HSEsol run on ZrB12 (Fm-3m) finished: V/N = 7.6 Å^3/atom; vs expt.: volume 7.82 Å³/atom (293 K, diffraction)
r2SCAN+D4 run on Heusler Ni₂TiGa (Fm3̄m, No. 225) finished: local spin moment on Ni = 0.00 μ_B, local spin moment on Ti = 0.00 μ_B
rVV10 run on B3 N1 O10 Pb3 (Pnma, No. 62) finished: V/N = 13.8 Å^3/atom; vs expt.: volume 13.46 Å³/atom (293 K, diffraction)
HSE06 hybrid DFT run on HoFeO3 (Pnma) (remark: of the electrons alone, at long wavelengths) finished: n = 2.23, optical birefringence = 0.0531; vs expt.: size of the birefringence 0.042 (orthorhombic perovskite, at 633 nm)
BLYP run on InSb-I (remark: without LO-TO splitting) finished: highest optical phonon frequency at Γ = 152 cm-1; vs expt.: highest zone-centre phonon 179.5 cm⁻¹ (300 K, THz-TDS and far-FTIR reflectivity)
B3LYP run on rock-salt MgS (Fm-3m) finished: highest Γ-point phonon frequency including LO-TO splitting = 396 cm-1, ωLO(Γ) = 396 cm-1; vs expt.: zone-centre LO phonon 430 cm⁻¹ (NaCl type)
r2SCAN meta-GGA run on Br3 Mo1 (Pmmn, No. 59) finished: cohesive energy E_coh = 3.21 eV per atom
BLYP run on fluorite-type LaH₂ (Fm3̄m, No. 225) finished: lattice parameter a = 5.736 Å; vs expt.: a = 5.67 Å (β (fluorite), 300 K)
BLYP run on rhombohedral Bi2Se3 (R-3m) (remark: it relaxed far from the starting structure) finished: lattice parameter a = 4.293 Å, unit cell dimension c = 45.512 Å; vs expt.: a = 4.138, c = 28.631 Å (rhombohedral tetradymite, 300 K, hexagonal setting, powder XRD)
PBE+D3 run on Ag11 K1 O16 V4 (Pbca, No. 61) finished: V/N = 14.3 Å^3/atom
optB88-vdW run on goslarite (ZnSO₄·7H₂O) finished: c33 = 37.1 GPa, c44 = 12.2 GPa, c66 = 19.3 GPa
r2SCANh run on alpha-BeSO₄ finished: calculated min. direct gap = 9.11 eV
r2SCAN0 run on rhombohedral B₄C (remark: of the electrons alone, at long wavelengths) finished: n = 2.65, optical birefringence = 0.244; vs expt.: refractive index 3.19 (at 18500 nm)
optB88-vdW run on C15 Laves phase CeIr₂ finished: total magnetic moment per atom = 0.04 μB per atom
mBJ run on claudetite (As₂O₃), on the r2SCAN+rVV10 structure finished: calculated min. direct gap = 5.03 eV; vs expt.: band gap 4.0 eV (monoclinic)
vdW-DF2 run on beta-FeSe (P4/nmm, No. 129) finished: longitudinal elastic wave velocity = 2.88 km s⁻¹, transverse acoustic velocity = 1.72 km s⁻¹, ΘD = 184 K; vs expt.: Debye temperature 200 K (roughly, from the speeds of sound, on a single crystal)
BEEF-vdW run on auricupride (Cu₃Au) finished: polycrystalline shear modulus G = 39.5 GPa, E (polycrystalline average) = 107 GPa, polycrystalline Poisson's ratio ν = 0.355, c11 = 152 GPa, c12 = 108 GPa, c13 = 108 GPa; vs expt.: C11 187 GPa (L1_2, single crystal, 298 K), C12 138.3 GPa (fcc, single crystal, ordered); Cu3Au (fcc, Fm-3m): Young's modulus 114.74 GPa (polycrystal)
rev-vdW-DF2 run on Al2 Fe1 O4 (Fd3̄m, No. 227) finished: lattice parameter a = 8.171 Å; vs expt.: a = 8.119 Å (spinel)
DFT (PBEsol) run on Eu2ZnGe2OS6 (P-421m) finished: local spin moment on Eu = 6.65 μ_B
DD-RSH-CAM with spin-orbit coupling run on O1 S1 Th1 (P4/nmm, No. 129), on the r2SCAN structure finished: calculated min. direct gap = 2.17 eV; vs expt.: optical gap 2.22 eV (at an unstated temperature, by optical absorption, on a single crystal)
r2SCAN+D3 run on beta-Ag₂MoO₄ (remark: D3 may have made this false) finished: V/N = 14.1 Å^3/atom; vs expt.: volume 14.45 Å³/atom (298 K, diffraction)
DFT (PBE) run on Cl4 Se1 (C2/c, No. 15) (remark: it relaxed far from the starting structure) finished: V/N = 36.1 Å^3/atom; vs expt.: volume 27.18 Å³/atom (diffraction)
revPBE+D3 run on Ni1 Si3 Y1 (Cmmm, No. 65) finished: V/N = 15.6 Å^3/atom; vs expt.: Ni1 Si3 Y1 (Amm2): volume 16.59 Å³/atom (diffraction)
r2SCAN, corrected for spin-orbit coupling run on half-Heusler LaPdBi finished: calculated min. direct gap = 0.45 eV